Computed values

* tetragonal SrSnO3 in I4/mcm, tetragonal: r2SCAN volume 13.3 Å³ per atom [experiment: SrSnO3 (Pnma): volume = 13.07 Å³/atom (diffraction)]
* rutile-type ZrO2: PBEsol volume 12.7 Å³ per atom [experiment: ZrO2 (P21/c): volume = 11.73 Å³/atom (298 K, diffraction)]
* MnTe in P63/mmc, hexagonal, +1% biaxial strain in the (0001) plane: SevenNet-l3i5 (machine-learned potential) (remark: doubtful: it relaxed to a cell whose proportions differ from the given one's by over 8%) volume 23.1 Å³ per atom [experiment: unstrained MnTe (Fm-3m): volume = 26.73 Å³/atom (diffraction)]
* Mg4Cd4S5Se3 in R3m, rhombohedral: PBEsol volume 25.0 Å³ per atom
* MgEr in Pm-3m, cubic: PET-OMat-S (machine-learned potential) volume 26.5 Å³ per atom [experiment: volume = 26.49 Å³/atom (diffraction)]
* MgCd3Zn4O8 in P3m1, trigonal, +2% biaxial strain in the (0001) plane: PBEsol volume 13.6 Å³ per atom
* V2GeO4F2 in Pnma, orthorhombic, -1% biaxial strain in the (100) plane: PBEsol volume 11.1 Å³ per atom [experiment: unstrained V2GeO4F2 (Pnma): volume = 11.33 Å³/atom (diffraction)]
* purple gold (AuAl2), -1.6% uniaxial strain along [001]: PBEsol volume 18.2 Å³ per atom [experiment: unstrained AuAl2 (Fm-3m): volume = 18.00 Å³/atom (diffraction)]
* Zr2GaSi3 in C2/m, monoclinic: PET-OMat-S (machine-learned potential) volume 17.2 Å³ per atom
* cubic perovskite KMnF3 in Pm-3m, cubic: PBEsol volume 14.5 Å³ per atom [experiment: volume = 14.66 Å³/atom (190 K, diffraction)]
* HfPtSi in F-43m, +3% uniaxial strain along [001]: LAK volume 19.1 Å³ per atom [experiment: unstrained HfPtSi (Pnma): volume = 15.91 Å³/atom (diffraction)]
* HfVAlC in P-3m1, P-3m1 order with 0% unlike pairs: MACE-MPA-0 (machine-learned potential) volume 14.3 Å³ per atom
* In4P3As in R3m, rhombohedral, +1% biaxial strain in the (0001) plane: GFN1-xTB (tight binding) volume 27.2 Å³ per atom
* HfSnO4 in P-4m2: MACE-MPA-0 (machine-learned potential) volume 11.5 Å³ per atom
* NbOCl3 in P-421m, tetragonal: rev-vdW-DF2 volume 22.8 Å³ per atom [experiment: volume = 23.43 Å³/atom (diffraction)]
* ZrSnO4 in Cmmm, orthorhombic: PBEsol volume 12.5 Å³ per atom
* CoFe in P-3m1, trigonal, -0.5% biaxial strain in the (10-10) plane: PBEsol (remark: doubtful) volume 10.2 Å³ per atom [experiment: unstrained CoFe (Pm-3m): volume = 11.66 Å³/atom (diffraction)]
* HfZr in Cm, monoclinic: PBEsol volume 22.0 Å³ per atom
* cubic perovskite RbSnI3: r2SCAN volume 48.2 Å³ per atom [experiment: RbSnI3 (Pnma): volume = 41.84 Å³/atom (diffraction)]
* SnSi2Ge3 in P3m1, trigonal: PBE volume 24.7 Å³ per atom
* TiMoN2 in P-3m1, trigonal: r2SCAN volume 9.8 Å³ per atom
* Nd2Zn3Tl3 in Pmmm, orthorhombic: PET-OMat-S (machine-learned potential) volume 24.6 Å³ per atom
* FeGe2 in Fmmm, -2% biaxial strain in the (001) plane: PBEsol volume 13.4 Å³ per atom
* MgHg2ZnSe4 in I-42m, tetragonal: PBEsol volume 26.5 Å³ per atom
* NaCuH2S2 in Pccm, orthorhombic, -1% biaxial strain in the (010) plane: PET-OMat-S+D3(BJ) (machine-learned potential) (remark: doubtful: it relaxed to a cell whose proportions differ from the given one's by over 8%) volume 15.1 Å³ per atom
* ScGa2Al2N5 in R3m, rhombohedral: SevenNet-l3i5 (machine-learned potential) volume 11.9 Å³ per atom
* MgTiO3 in I4/mcm, tetragonal, at 2 GPa: rigid-ion Morse (force field) volume 10.5 Å³ per atom [experiment: MgTiO3 (R-3) at ambient pressure: volume = 10.25 Å³/atom (diffraction)]
* B2 CoAl in Pm-3m, cubic: MACE-MPA-0 (machine-learned potential) volume 11.6 Å³ per atom
* Ti2SiGeN4O2 in P1, triclinic, -0.5% biaxial strain in the (001) plane: MACE-MPA-0 (machine-learned potential) volume 15.1 Å³ per atom
* WSnS4 in Cmmm, at 3 GPa: PBEsol volume 20.2 Å³ per atom
* InGa3N4 in P3m1, trigonal: MACE-MPA-0 (machine-learned potential) volume 12.7 Å³ per atom
* WPN3 in Amm2, orthorhombic: PBEsol volume 13.3 Å³ per atom